fluorite-type strontium fluoride; hybrid DFT (HSE06); Debye temperature 372 K [measured: Debye temperature = 374.7 K (fluorite, 298 K, from elastic constants, Hill average of single-crystal constants, ultrasonic pulse)]
orthorhombic europium trifluoride; vdW-DF3-opt2; energy of formation -3.82 eV per atom [measured: formation enthalpy = -1584 kJ/mol]
orthorhombic KTiO(AsO$_4$) (potassium titanyl arsenate) [No. 33]; r2SCAN0 (remark: of the electrons alone, at long wavelengths); refractive index 1.76; birefringence 0.0865 [measured: size of the birefringence = 0.0863 (at 1064 nm)]
spinel zinc cobaltite; revPBE (remark: the highest of several); LO phonon at Γ 614 cm⁻¹
cubic BaSrTi$_2$O$_6$ (BST50) [No. 225]; r2SCAN+rVV10; cohesive energy 6.61 eV per atom
half-Heusler HfPdSn [F-43m]; rev-vdW-DF2; lattice constant a 6.320 Å [measured: a = 6.299 Å (diffraction)]
monoclinic SrMgF$_4$ (strontium magnesium fluoride) [No. 4]; hybrid DFT (HSE06); energy of formation -3.87 eV per atom
geikielite (magnesium metatitanate); PBE, under hydrostatic pressure; bulk modulus 158 GPa [measured: bulk modulus = 161 GPa (single crystal, high-pressure single-crystal X-ray diffraction)]
UO2 [Fm-3m]; r2SCAN+U; calculated least direct gap 1.26 eV [measured: band gap = 2.0 eV (fluorite)]
monoclinic KPb$_2$Cl$_5$ (potassium lead chloride) [No. 14]; DFT-PBE (remark: it relaxed far from the starting structure); energy of formation -1.42 eV per atom
SmScO3 [Pnma]; DFT (LDA); bulk modulus 191 GPa
chalcopyrite copper gallium disulfide; MS2; volume 18.6 Å³ per atom [measured: volume = 18.72 Å³/atom (diffraction)]
Mn5Si3-type Si$_3$Y$_5$; revPBE; energy of formation -0.72 eV per atom
rhombohedral chromium(III) bromide; BLYP (remark: it relaxed far from the starting structure; the highest polar mode's); TO phonon at Γ 276 cm⁻¹
antifluorite magnesium silicide; r2SCAN+D4; bulk modulus 60 GPa [measured: bulk modulus = 57 GPa]
CuFeS2 [I-42d]; revPBE+D3 (remark: D3 may have made this false; without LO-TO splitting); top optical phonon 398 cm⁻¹
monoclinic LiN$_3$ (lithium azide) [No. 12]; PBE+D3; bulk modulus 39 GPa [measured: bulk modulus = 19.1 GPa (equation of state)]
CeIr2 [Fd-3m]; BEEF-vdW; lattice constant a 7.660 Å [measured: a = 7.571 Å (C15 Cu2Mg type)]
rhombohedral arsenic; r2SCAN+D4; isotropic shear modulus 26.0 GPa; isotropic Young's modulus 64.1 GPa; isotropic Poisson's ratio 0.231; elastic constant C11 136 GPa; elastic constant C12 47.2 GPa; elastic constant C13 31.6 GPa [measured: Young's modulus = 39 GPa, C11 = 123.6 GPa (α-As), C12 = 19.7 GPa (α-As), C13 = 64.3 GPa (single crystal, ultrasonic pulse echo)]
cubic O$_8$Te$_3$Zr [No. 206]; DFT-PBE; lattice constant a 11.619 Å [measured: a = 11.308 Å (293 K, diffraction)]
La3Se4 [I-43d]; r2SCAN+D3; volume 26.4 Å³ per atom [measured: volume = 26.56 Å³/atom (diffraction)]
Be3Mn4Si3O12S [P-43n]; r2SCAN0; bulk modulus 128 GPa [measured: bulk modulus = 111 GPa (helvite, single crystal, single-crystal compression)]
sphalerite-type cadmium selenide; hybrid DFT (HSE06); volume 29.0 Å³ per atom [measured: CdSe (P63mc): volume = 28.05 Å³/atom (diffraction)]
ScPd [Pm-3m]; MS2; volume 17.8 Å³ per atom [measured: volume = 17.69 Å³/atom (diffraction)]
tetragonal BaMn$_2$As$_2$ (barium manganese arsenide) [No. 139]; rVV10 (remark: in its own antiferromagnetic order); net moment 0.00 μB per atom
cubic FeO$_4$V$_2$; AM05; elastic constant C33 234 GPa; elastic constant C44 53.9 GPa; elastic constant C66 53.9 GPa
zinc-blende InP [F-43m], on the r2SCAN+rVV10 structure; AFQMC, under hydrostatic pressure (remark: in a supercell of 8 atoms, carried to the infinite crystal by the RPA); bulk modulus 72 GPa [measured: bulk modulus = 72.5 GPa]
rock-salt EuSe [Fm-3m]; r2SCAN+D4; net moment 3.50 μB per atom [measured: saturation moment per atom = 3.38 μB]
spinel cadmium chromium sulfide [No. 227]; HSE06+D3 (remark: D3 may have made this false); spin moment of Cr 2.83 μB [measured: ordered moment = 3 μB (normal cubic spinel, single crystal, for Cr, 2 K, SQUID magnetometry)]
manganese germanium diphosphide chalcopyrite; vdW-DF2 (remark: in its own antiferromagnetic order); net moment 0.00 μB per atom
zircon-type lutetium orthovanadate; BLYP; volume 13.5 Å³ per atom [measured: volume = 12.80 Å³/atom (298 K, diffraction)]
antifluorite magnesium plumbide; revPBE; lattice constant a 6.981 Å [measured: a = 6.836 Å (300 K)]